SCAN run on tetragonal Ag1 B1 Co1 (P4/nmm), using the MgCoB cell parameters finished: average DOS within approximately ±0.2 eV of the Fermi level = 0.433 states/eV per atom
r2SCAN+rVV10 run on rhombohedral ordered Ga0.4Al0.6P0.6As0.4 (R3m) finished: calculated lowest direct bandgap = 1.824 eV
rVV10 run on CaAl2S4 (R-3m) finished: atomic volume = 22.6 A^3/atom
PBEsol+DMFT run on monoclinic S4 V1 Zr1 (P2/m) finished: maximum dynamically screened moment of a d shell in the paramagnetic state = 0.916 Bohr magnetons, largest instantaneous d-electron local moment = 1.906 Bohr magnetons, mass enhancement m*/m = 1.730
PET-OMat-S (machine-learned potential) run on tetragonal ordered K0.5Na0.5AlSi (P4mm) (remark: without LO-TO splitting) finished: highest phonon wavenumber at q = 0 (without LO–TO splitting) = 362 1/cm
PET-OMat-S (machine-learned potential) run on rhombohedral Au1 Bi1 Mg1 (R-3m) (remark: without LO-TO splitting) finished: highest phonon wavenumber at q = 0 (without LO–TO splitting) = 220 1/cm
PET-MAD-S 1.6 (machine-learned potential) run on rhombohedral rhenium triboride (ReB3) (R-3m) finished: atomic volume = 8.9 A^3/atom
SevenNet-l3i5 (machine-learned potential) run on ZrNiCuSi2 (I-4m2), -2.4% uniaxial strain along [100] finished: frequency of the lowest Γ-point optical mode (negative values denote imaginary frequencies) = 138.2 1/cm
GFN1-xTB (tight binding) run on monoclinic ordered PbS0.25Te0.75 (C2/m), +1.5% uniaxial deformation along [010], cell otherwise fixed finished: strain energy = 3.261 meV/atom, σ_uniaxial (tensile > 0) = 2.448 GPa
SevenNet-0 (machine-learned potential) run on tetragonal Dy1 Ir1 Si3 (I4mm) finished: atomic volume = 17.3 A^3/atom
vdW-DF3-opt1 run on cubic indium(I) bromide (InBr) (Fm-3m) finished: atomic volume = 34.5 A^3/atom; vs experimental value: InBr (Cmcm): volume 32.67 Å³/atom (diffraction)
DFT-LDA run on tetragonal Si1 Ti1 Zr1 (P4/nmm) finished: average DOS within approximately ±0.2 eV of the Fermi level = 0.883 states/eV per atom
DFT (PBEsol) run on monoclinic Ba2 Br2 O2 Zn1 (C2/m) finished: εs = 11.8
r2SCAN meta-GGA run on In4S4TeSe (Imm2) finished: CBM effective mass = 0.26 m_0
DFT (PBEsol) run on In5P2Bi3 (I-4m2) (remark: without LO-TO splitting) finished: highest phonon wavenumber at q = 0 (without LO–TO splitting) = 270 1/cm
HSE06 hybrid DFT run on tetragonal ordered Hf0.5Zr0.5O2 (P-4m2), +3% shear, axes [001] and [110] finished: calculated band gap = 5.98 eV
HSE06 hybrid DFT run on rhombohedral Ba2 O9 Sr1 W2 (R-3m), +2.25% shear, axes [1-100] and [0001] finished: calculated band gap = 4.12 eV
DFT (PBEsol) run on orthorhombic Cu1 Lu1 S3 Sr1 (Cmcm) finished: ΔHf = -1.74 eV/atom
PET-OMAD-S (machine-learned potential) run on monoclinic As1 Br3 Zn3 (Pm) finished: atomic volume = 27.0 A^3/atom
rMS-RPBEl run on Sc3Cu2Zn (P4/mmm), -0.5% uniaxial strain along [110] finished: atomic volume = 17.9 A^3/atom
PET-OMAD-S (machine-learned potential) run on tetragonal As1 Ir2 La1 Si1 (I4mm) finished: C44 = 78.43 GPa, νH = 0.263, polycrystalline longitudinal sound velocity = 4.703 km/s, isotropic aggregate VS = 2.666 km/s, Debye temperature from elastic constants = 339.0 K
SevenNet-l3i5 (machine-learned potential) run on CaAlGeH (P3m1) finished: C44 = 22.15 GPa, νH = 0.319, polycrystalline longitudinal sound velocity = 4.742 km/s, isotropic aggregate VS = 2.447 km/s, Debye temperature from elastic constants = 310.8 K
HISS run on monoclinic ordered GaSn0.5Ge0.5Se (Cm) finished: calculated band gap = 0.00 eV
DFT (PBEsol) run on Li6S2Se (I4/mmm), +1.5% biaxial strain in the (001) plane finished: strain energy = 1.945 meV/atom, mean in-plane stress σ∥ (positive = tensile) = 1.285 GPa